Computed values

According to HSE, ZrWGe2 (No. 187) (remark: doubtful) has a density of states N(E) averaged over approximately E_F ± 0.2 eV of 0.371 states/eV per atom.

At the HSE06+D3 level, SiH3Br (Cmc21) shows a volume per atom of 18 Å^3/atom.

At the GGA-PBEsol level, CuZn (No. 187) shows a calculated electronic band gap of 0.0 eV. In experiments on CuZn (Pm-3m), the band gap is 0 eV (metallic, no gap).

According to r2SCAN+rVV10, La4O (No. 221) has a volume per atom of 28 Å^3/atom.

According to PET-MAD-S 1.6 (machine-learned potential), ordered Mg0.5Cd0.5SiAs2 (No. 82) (under uniaxial strain of -2.4% in the [110] direction) has a volume per atom of 23 Å^3/atom.

According to GGA-PBEsol, Cd2Zn4SeTe5 (P3m1) has a volume per atom of 29 Å^3/atom.

At the DFT-LDA level, Ga2Al3N5 (R3m) shows a calculated lowest direct band-gap energy E_dir of 2.917 eV. Experiment gives Al0.6Ga0.4N (alloy, wurtzite, P63mc) a band gap of 4.72 eV (film, 295 K, optical transmission).

At the GGA-PBEsol level, InKO2 (No. 194) shows an ε_s of 10.

According to GGA-PBEsol, SnMn (No. 191) has a density of states N(E) averaged over approximately E_F ± 0.2 eV of 0.532 states/eV per atom, a spin polarization near E_F of -41.09 % and a maximum local spin moment of 2.278 Bohr magnetons.

According to GGA-PBEsol, MnCo4 (I4/m) (remark: doubtful) has a mass density of 9.390 g cm⁻³, a mean nearest-neighbour distance of 2.437 Å, a length of lattice vector a of 5.468 Å, a c-axis lattice parameter of 3.438 Å and an average distance between Co and its 12 nearest neighbours of 2.441 Å.

According to GGA-PBEsol, ordered Mg0.6Zn0.4Te (No. 119) has a formation energy per atom of -0.6 eV per atom.

At the AM05 level, ZnBa (No. 221) shows a volume per atom of 32 Å^3/atom.

At the vdW-DF-C09 level, CuPtSr (No. 187) (constrained to the SrPtZn lattice) shows a density of states N(E) averaged over approximately E_F ± 0.2 eV of 0.352 states/eV per atom and a mean Fermi speed of 7.155 10⁵ m/s.

According to HSEsol, PbCdSe2 (No. 123) has a volume per atom of 25 Å^3/atom.

According to r²SCAN, Mo2Si3C5 (R3m) has a lowest zone-center optical phonon frequency (negative if imaginary) of 77.07 cm-1.

According to rMS-RPBEl, GaRhS (No. 31) (under uniaxial strain of -2% in the [010] direction) has a volume per atom of 16 Å^3/atom.

At the GGA-PBEsol level, TaRuSb (F-43m) shows a volume per atom of 19 Å^3/atom.

According to GGA-PBEsol, GaHg2AgTe4 (No. 121) ((001) biaxial strain, ε = +2.4%) has an elastic strain energy of 4.665 meV per atom and a mean in-plane normal stress in the tension-positive convention of 0.968 GPa.

At the DFT-LDA level, AlMo (No. 8) (remark: doubtful: it includes the strain energy of another functional's geometry) shows a formation energy per atom of -0.1 eV per atom.

According to r²SCAN, V2NbSi6 (No. 21) has a total EPC strength λ of 0.360 and a conduction-electron mean free path at 300 K of 5.513 nm.

At the r2SCAN-L level, NbPbO3 (No. 221) shows a volume per atom of 13 Å^3/atom.

According to GGA-PBEsol, TlPN2 (No. 227) (constrained to the CsPN2 lattice) (remark: without LO-TO splitting) has a top zone-centre optical mode of 1189 cm-1.

At the DFT-LDA level, kawazulite (Bi2Te2Se) (under uniaxial strain of +1.5% in the [1-100] direction) shows a volume per atom of 31 Å^3/atom.

According to B3PW91, PbSnNaKBr6 (No. 146) (remark: doubtful: it includes the strain energy of another functional's geometry) has an E_mix (ref. KNaPb2Br6 and KNaSn2Br6, both R3) of 4.584 meV per atom.

According to GGA-PBEsol, CoTi2H2 (No. 139) (remark: without LO-TO splitting) has a top zone-centre optical mode of 1287 cm-1.

At the DFT-LDA level, ordered PdGe0.5Si0.5 (No. 99) shows a density of states N(E) averaged over approximately E_F ± 0.2 eV of 0.257 states/eV per atom.

According to GGA-PBEsol, SnLa2SrO6 (No. 148) has a compression modulus of 94 GPa.

According to GGA-PBEsol, Sn4Cu (No. 68) (uniaxial ε_[010] = +2%, ε_⊥ = 0) has a mean nearest-neighbour distance of 2.770 Å, a shortest Cu–neighbor distance in the first coordination shell of 2.770 Å and a maximum distance from Cu to its first-shell neighbors of 2.776 Å.

At the optB88-vdW level, MgKCsSe2 (No. 119) shows an effective mass of electrons of 0.24 m₀.

At the rSCAN level, Be2TeO (No. 115) shows a density of states N(E) averaged over approximately E_F ± 0.4 eV of 0.112 states/eV per atom.

According to TM, CuRhZrSc (No. 216) (at 6 GPa) has a density of states N(E) averaged over approximately E_F ± 0.2 eV of 0.723 states/eV per atom and a mean Fermi speed of 4.023 10⁵ m/s.

According to r²SCAN, L12 Rh3Ta (under uniaxial strain of -3.6% in the [110] direction) has a volume per atom of 14 Å^3/atom. As measured, unstrained Rh3Ta (Pm-3m) has a volume of 14.38 Å³/atom (diffraction).